Computed values

We ran DFT (PBE) on rhombohedral AlScN2 (R-3m, #166) and found that its volume is 10.0 Å³ per atom.

We ran DFT (PBE) on monoclinic VTaO5 (Pm, #6) (P = 1.5 GPa) and found that its volume is 12.6 Å³ per atom. When VTaO5 (Pnma) at ambient pressure is measured, the volume is 16.19 Å³/atom (diffraction).

When monoclinic PtSn3Se8 (C2/m, #12) is calculated with PBE+D3(BJ), the volume is 24.1 Å³ per atom.

When theta-Al2O3 (shear strain of +3% between the [010] and [100] directions) is calculated with rigid-ion Morse (force field), the energy relative to the unstrained cell is 3.098 meV/atom and the shear stress is 3.707 GPa.

We ran LDA+U on Mg3CuO4 (Pm-3m) and found that its calculated band gap is 0.00 eV.

When tetragonal TaBiPb2O6 (P4/mmm, #123) is calculated with DFT (PBE), the volume is 15.7 Å³ per atom.

We ran HSE03 on tetragonal SnTiPb2O6 (P4mm, #99) (uniaxial strain ε = +1% along [001]) and found that its calculated band gap is 2.72 eV.

We ran rev-vdW-DF2 on a 2D sheet of SnPbSe3 (in-plane uniaxial ε = -1.2%, ⊥ shortest lattice translation) (remark: doubtful) and found that its work function is 5.97 eV.

When tetragonal Al2NP (P-4m2, #115) (Pm ordering, 67% unlike pairs) is calculated with r²SCAN+D3(BJ), the volume is 14.6 Å³ per atom.

When rhombohedral Al4Br7 (R-3m, #166) is calculated with r2SCAN meta-GGA, the hole mass (harmonic mean over directions) is 2.646 m_e.

When orthorhombic Ti3Ba4O10 (Cmce, #64) (uniaxial strain ε = -1.2% along [010]) is calculated with rigid-ion Morse (force field) (remark: doubtful), the energy relative to the unstrained cell is 1.329 meV/atom and the uniaxial stress, positive in tension is -2.586 GPa.

We ran DFT-LDA on orthorhombic Al2GaB3N6 (Amm2, #38) (P = 3 GPa) and found that its volume is 10.3 Å³ per atom.

We ran vdW-DF-cx on a 2D sheet of GeBi2Te4 (in-plane εxx = εyy = -1%) and found that its calculated band gap is 0.54 eV.

We ran PBE0 on orthorhombic TiO2 (Pnma, #62) and found that its calculated band gap is 5.21 eV. Measurements on TiO2 (phase not stated) find a band gap of 3.0 eV (bulk).

When rhombohedral WTaC2 (R-3m, #166) (uniaxial strain ε = -1.2% along [1-100]) is calculated with DFT (PBE), the mean transverse strain is 0.338 %.

When tetragonal Cu2MgSe2 (P-4m2, #115) is calculated with PET-MAD-S 1.6 (machine-learned potential), the bulk modulus is 65 GPa.

We ran DFT (PBE) on TiAgGa2 (Fm-3m) and found that its density is 7.307 g/cm³, its mean distance to the nearest neighbour is 2.793 Å, its lattice constant a is 6.450 Å and its mean distance from the Ga site to its 8 nearest neighbours is 2.793 Å.

When orthorhombic Cu4Cd3O7 (Imm2, #44) is calculated with SevenNet-0 (machine-learned potential), the bulk modulus is 89 GPa.

We ran DFT (PBEsol) on rhombohedral SnZnAs2 (R3m, #160) and found that its calculated band gap is 0.00 eV. As measured, SnZnAs2 (I-42d) has a band gap of 0.7 eV.

We ran PBE+D2 on trigonal TiSiC2 (P3m1, #156) (remark: doubtful) and found that its hole mass (harmonic mean over directions) is 0.410 m_e.

We ran r2SCAN meta-GGA on tetragonal CaRb2H4 (I4/mmm, #139) (-1% equibiaxial strain in (110)) and found that its lowest optical phonon at the zone centre (negative if imaginary) is 58.63 cm⁻¹.

We ran DFT (PBEsol) on orthorhombic NbTiZr2C2Si2 (Pmm2, #25) and found that its volume is 15.0 Å³ per atom.

When tetragonal InAu (P4/mmm, #123) is calculated with revPBE+D3(BJ) (remark: without LO-TO splitting), the highest zone-center phonon frequency is 110 cm⁻¹.

When monoclinic ZrHf5N6 (P2/m, #10) is calculated with PET-MAD-S 1.6 (machine-learned potential), the volume is 11.7 Å³ per atom.